Simulation summary

Formula	Space group	Case	Functional	Remark	Result	experimental value
rhombohedral ordered In0.5Ga0.5S	R3m	-	optB88-vdW	-	electron effective mass 0.13 m_0	-
monoclinic Ga7AlN3As5	Cm	-	WC	-	volume 18.3 Å³/atom	-
RuAs	Pnma	-	SCAN	-	average DOS within approximately ±0.2 eV of the Fermi level 0.649 states/eV per atom	-
ZrHfO4	I41/a	-	DFT (PBEsol)	-	electron effective mass 0.80 m_0	-
corundum-type Mg4Ta2O9	P-3c1	-1.2% biaxial strain in the (11-20) plane	DFT (PBEsol)	-	volume 10.6 Å³/atom	unstrained Mg4Ta2O9 (P-3c1): volume = 10.82 Å³/atom (diffraction)
Zr3Si3N8	P31c	-	DFT (PBEsol)	-	harmonic average of the effective mass of holes over crystal directions 1.149 m_0	-
Sr2RuSnO6	C2/m	+1.5% shear strain between [010] and [001]	DFT (PBEsol)	-	mean nearest-neighbour distance 2.093 Å; shortest Sn–neighbor distance in the first coordination shell 2.055 Å; d_max from Sn to its first coordination shell 2.075 Å	-
monoclinic Fe5Co2Ni3	P2/m	+2% uniaxial strain along [010]	DFT-LDA	-	calculated Eg 0.00 eV	-
WC-type MoN	-	-	rSCAN	doubtful: it includes the strain energy of another functional's geometry	E − E(NiAs-type) 80.72 meV per atom	-
cubic TiTaC2	Fd-3m	-	r2SCAN+rVV10	doubtful: it includes the strain energy of another functional's geometry	energy difference ΔE with respect to the R-3m ordered configuration 0.097 meV per atom	-
orthorhombic RuWO5	Amm2	+0.75% biaxial strain in the (010) plane	DFT (PBEsol)	-	average DOS within approximately ±0.2 eV of the Fermi level 0.263 states/eV per atom; strain energy 2.158 meV per atom; average of the two in-plane principal stresses (tension taken as positive) 3.892 GPa	-
tetragonal BaSrTi2O6	P4mm	-	PBE0+D3(BJ)-ATM	-	calculated Eg 4.04 eV	Ba0.5Sr0.5TiO3 (alloy, Pm-3m): optical gap = 3.96 eV (film)
Na2Mg5Sn3	I4/mmm	-	DFT (PBEsol)	-	volume 25.5 Å³/atom	-
15R-SiC	R3m	-	DFT (PBEsol)	without LO-TO splitting	top zone-centre optical mode 923 cm⁻¹	highest zone-centre phonon = 965 cm⁻¹ (15R, Raman)
Ga3TeSeS	-	isolated sheet, +0.75% biaxial strain in its plane	PBE0@PBE	-	calculated Eg 3.07 eV	-
monoclinic AlW2Mo3	Pm	+2% biaxial strain in the (100) plane	r2SCAN meta-GGA	-	length of lattice vector a 2.695 Å; unit cell dimension b 4.537 Å; lattice constant c 7.858 Å; ρ_calc 11.80 g cm⁻³; mean nearest-neighbour distance 2.695 Å; shortest Mo–neighbor distance in the first coordination shell 2.695 Å	-
rhombohedral ThAl2C	R-3m	-	r2SCAN meta-GGA	-	average DOS within approximately ±0.4 eV of the Fermi level 0.441 states/eV per atom	-
rhombohedral ordered AlAs0.5Sb0.5	R3m	-	r2SCAN+D3(BJ)	-	calculated lowest direct bandgap 0.805 eV	-
Fe3CoPd2	P3m1	-	DFT (PBEsol)	doubtful	average DOS within approximately ±0.2 eV of the Fermi level 1.128 states/eV per atom; spin polarization P close to the Fermi level -67.46 %	-
hexagonal Sc2YAlO6	P-6m2	-	MACE-MPA-0 (machine-learned potential)	-	softest optical mode frequency at q = 0 (negative if unstable) -167.2 cm⁻¹	-
Zr5Al2C3	R-3m	-	DFT (PBE)	-	formation enthalpy -0.77 eV/atom	-
orthorhombic Mn2PtPdNi4	Pmmm	-	DFT (PBEsol)	-	volume 12.0 Å³/atom	-
tetragonal BaSrHf2O6	P4/mmm	+0.75% biaxial strain in the (001) plane	DFT (PBEsol)	-	average of the two in-plane principal stresses (tension taken as positive) 2.939 GPa	-
PbSnS2	-	isolated sheet	DFT (PBE)	-	electron effective mass 0.20 m_0	-
orthorhombic PdAuSn8	C222	+1.6% uniaxial strain along [010]	MACE-MPA-0 (machine-learned potential)	-	strain energy 0.835 meV per atom; uniaxial tensile stress (negative in compression) 0.661 GPa	-
trigonal InAl2As3	P3m1	-	DFT (PBEsol)	-	calculated Eg 0.79 eV	-
orthorhombic CsO3Cl	Pnma	-	r2SCAN meta-GGA	-	length of lattice vector a 14.02 Å; unit cell dimension b 6.016 Å; lattice constant c 5.194 Å; ρ_calc 3.281 g cm⁻³; mean nearest-neighbour distance 1.820 Å; shortest Cs–neighbor distance in the first coordination shell 3.142 Å	CsO3Cl (R3m): density = 3.57 g/cm³
AgAlTe2	I-42d	-	rev-vdW-DF2	-	volume 31.3 Å³/atom	volume = 29.31 Å³/atom (diffraction)
Sc5AlN6	C2/m	-	DFT (PBE)	-	shortest N–neighbor distance in the first coordination shell 2.150 Å; d_max from N to its first coordination shell 2.271 Å	-
orthorhombic TiW4	Fmmm	+1.6% biaxial strain in the (001) plane, other dimensions held	DFT (PBE)	-	average DOS within approximately ±0.2 eV of the Fermi level 0.698 states/eV per atom; strain energy 15.44 meV per atom; average of the two in-plane principal stresses (tension taken as positive) 9.063 GPa	-
orthorhombic ZrGeO4	Cmmm	at 6 GPa	GW (G0W0 from PBE)	-	calculated Eg 2.98 eV	-
trigonal In4Te2SeS	P3m1	+0.75% biaxial strain in the (0001) plane	r2SCAN meta-GGA	-	harmonic average of the effective mass of holes over crystal directions 0.152 m_0	-